Simulation summary

crystal & symmetry & case & measured & functional & remark & result \\
\hline
BiLaNa$_2$S$_4$ & P2/m, #10 & uniaxially strained by +1.5% along [100], zero transverse strain & - & WC & - & calculated minimum vertical band gap 2.090 eV \\
CoNiSiZn & F-43m, #216 & - & - & PBEsol & - & density of states N(E) averaged over approximately E$_F$ ± 0.2 eV 0.749 states/eV per atom; average Fermi velocity 3.685 10⁵ m/s; spin polarisation in the vicinity of the Fermi level -12.81 %; largest local magnetic moment (spin contribution) 0.233 μB \\
tetragonal strontium molybdate & - & biaxially strained by +0.75% in the (001) plane & unstrained SrMoO4 (I41/a): volume = 14.59 Å³/atom (diffraction) & PET-MAD-S 1.6 (machine-learned potential) & - & volume per atom 15 Å^3/atom \\
MgPb$_3$Se$_2$Te$_2$ & R3m, #160 & - & - & RS-DDH & - & calculated bandgap energy 0.9 eV \\
Mg$_3$Se$_5$TeZn$_3$ & P3m1, #156 & - & - & evGW@r2SCAN & - & calculated bandgap energy 2.5 eV \\
CoTa$_2$ & I4/mcm, #140 & - & - & PET-OMat-S (machine-learned potential) & - & lowest zone-center optical phonon frequency (negative if imaginary) 96.20 cm-1 \\
Cd$_6$S$_5$Se & P3m1, #156 & - & - & PET-MAD-S 1.6 (machine-learned potential) & without LO-TO splitting & highest optical phonon frequency at Γ 299 cm-1 \\
Ag$_2$AuNi & R3m, #160 & - & - & MACE-MPA-0 (machine-learned potential) & - & ΔE$_f$ 0.1 eV atom⁻¹ \\